Calculated properties

Formula, Symmetry, System, Method, Result, measured
Cs3CuO3, P-1, -, DFT (r2SCAN), average volume per atom 23 Å^3/atom, -
HfTi2O3, P-6, -, "Meep, on r2SCAN+U with the gap of HSE06", wire-grid PER at 365 nm 21.6 dB; transmittance of the wire-grid polariser at a wavelength of 365 nm 65 %, -
CrCd3Al28Sb32, #215, -, "r2SCAN+rVV10, at 300 K with vibrations", phonon-corrected volume V at 300 K from the r2SCAN meta-GGA 29.70 Å^3/atom, -
RbGdHf2O6, Cmc21, -, DFT (r2SCAN), ΔEf -3.5 eV/atom, -
ScVCrGa, #216, -, DFT (r2SCAN), mean linear thermal expansion coefficient at 300 K within the full quasi-harmonic approximation (r2SCAN) 16.9 ppm/°C; fraction of the positive contribution to thermal expansion canceled by modes with negative Grüneisen parameters at 300 K (r2SCAN) 0.00 %, -
ScHf4C6, #139, -, DFT (r2SCAN), ΔEf -0.8 eV/atom, -
LaMg9Pd2, #141, -, DFT (r2SCAN), magnetization M 0.0 Bohr magnetons per atom, -
Ba2C6F3, #164, -, "r2SCAN, from the optical spectrum", plasma frequency of the Drude term 3.80 eV, -
TiTa7, #166, -, DFT (r2SCAN), modulus of rigidity 55 GPa; E-modulus 151 GPa, -
Li2Rh3Si5 (211) surface, #72, -, DFT (r2SCAN), work function φ 4.4 eV, -
NbGe2 (niobium digermanide), #70, -, DFT (r2SCAN), ρ 8.08 g/cm3; ΔE vs. competing phases 38 meV/atom; crystal binding energy relative to isolated atoms 5.02 eV/atom; electronic DOS g(EF) 0.34 per eV per atom, "NbGe2 (CrSi2 type, P6222): density = 8.295 g/cm³ (X-ray density)"
LiCuBe6Al, I41md, -, DFT (r2SCAN), average volume per atom 10 Å^3/atom, -
AgRhS2, R-3m, -, DFT (r2SCAN), magnetization M 0.0 Bohr magnetons per atom, -
Ru2Os4Ir, #194, -, DFT (r2SCAN), average volume per atom 14 Å^3/atom, -
MnOsAl3, I4mm, -, DFT (r2SCAN), K0 149 GPa, -
Mg2InSbTe2 (010) surface, #31, -, r2SCAN+rVV10, surface energy per unit area 0.5 J m⁻², -
CuCd2GaS4, Cm, -, "HSE06 with spin-orbit coupling where it matters, at 300 K", electron density-of-states effective mass (HSE06) 0.19 m₀, -
Li2ZnAl2(CN2)5, #21, -, B3LYP, electronic dielectric constant 2.85; frequency of the lowest-lying optic mode at the zone centre 29 cm^-1; max. Gamma-point phonon frequency (incl. LO/TO splitting) 2312 cm^-1, -
Pb2Ru2O7, #46, -, hybrid DFT (HSE06), theoretical Eg^dir 0.26 eV, -
Li2PdAs, #216, -, DFT (r2SCAN), "electrical resistivity due to phonon scattering at 300 K in the direction of highest conductivity, calculated with r²SCAN 27.11 μΩ cm; resistivity ratio of the least conductive to the most conductive direction at the r2SCAN level 1.00; electrical resistivity due to phonon scattering at 77 K, calculated with Ziman's formula and the r2SCAN functional 5.37 μΩ cm; phonon-limited temperature coefficient of resistivity α (r2SCAN, 300 K) 0.353 % per K; r2SCAN Drude scattering time τ at 300 K 5.3 fs; Drude plasma frequency calculated with r2SCAN 5.85 eV", -
Ti2O3, C2/m, -, DFT (r2SCAN), average volume per atom 11 Å^3/atom, Ti2O3 (R-3c): volume = 10.44 Å³/atom (diffraction)
Be12SiB6, #156, "wavelength: 633, thickness: 10", DFT (PBEsol), lowest plasma energy Ep over electric-field directions 3.11 eV; intermediate principal plasma energy normalized to the largest 1; spectral width of the transparent region above the lowest plasmon frequency 0.00 eV; optical reflectivity at a wavelength of 633 nm 26 %; −Re(ε)/Im(ε) at a wavelength of 633 nm 0.00; L* colour parameter 52, -
Cs2PbGe, #112, -, DFT (r2SCAN), K0 11 GPa, -
Lu5TiPt6, #38, -, DFT (r2SCAN), magnetization M 0.0 Bohr magnetons per atom, -
BaSrHgGe, #216, -, hybrid DFT (HSE06), theoretical band gap Eg 0.2 eV, -
BiPSe3, #161, -, DFT (r2SCAN), theoretical Eg^dir 0.98 eV, -
Sr2Mn2OSe2F2, I4/mmm, -, DFT (r2SCAN), average volume per atom 18 Å^3/atom, -
CsGaTe2, #15, temperature: 300, "Boltzmann equation in PET-MAD, on a structure that the potential relaxed and DFT didn't", "4ph share of the total scattering rate of heat-carrying phonons at 300 K (phonon BTE with an ML potential) 12.8 %; phonon mean free path at which the normalized cumulative κL reaches 0.5 (BTE with an MLFF, T = 300 K) 16.5 nm; MLIP lattice thermal conductivity in the a direction at 300 K from the phonon BTE 0.50 W/m·K; bb component of the lattice thermal conductivity tensor at 300 K (BTE with MLIP force constants) 0.49 W/m·K; c-axis phonon thermal conductivity κph at T = 300 K (Boltzmann transport equation, MLFF) 0.24 W/m·K", -
TiNbMoSb2Te5, #8, "temperature: 600, bands: hse06, doping: 21", "Boltzmann transport at a constant relaxation time (r2SCAN's bands fitted to HSE06's, with spin-orbit coupling)", "Seebeck coefficient at 600 K and an electron concentration of 10²¹ cm⁻³ in the constant relaxation time approximation -121 μV/K; inertial (conductivity) effective mass at 10²¹ electrons/cm³ and 600 K 2.45 m₀; Fermi surface complexity factor at an electron concentration of 10²¹ cm⁻³ and 600 K 0.9; maximum n-type power factor at 600 K (τ = 10 fs) 20.3 μW/(cm K²); (S²σ)_max for electron doping along the highest-PF axis (CRTA, τ = 10 fs, T = 600 K) 22.2 μW/(cm K²); n-type PF_best/PF_worst at 600 K and the optimal doping for the best axis 1.2", -
Os2TiAl (101) surface, #123, -, DFT (r2SCAN), surface energy per unit area 3.0 J m⁻², -
CaRhIr, Imma, (013) surface, DFT (r2SCAN), surface energy per unit area 1.7 J m⁻², -
Pd3Se4, #12, start: r²SCAN, G0W0@r2SCAN, hot-electron lifetime at 2 eV (G0W0) 2.6 fs; mean free path for inelastic scattering of 2 eV electrons at the G0W0 level 0.8 nm; inelastic lifetime τ of 2 eV holes in the G0W0 approximation 5.3 fs; inelastic scattering length of holes at 2 eV in the G0W0 approximation 1.5 nm; mean free path for inelastic scattering of 5 eV electrons at the G0W0 level 2.4 nm, -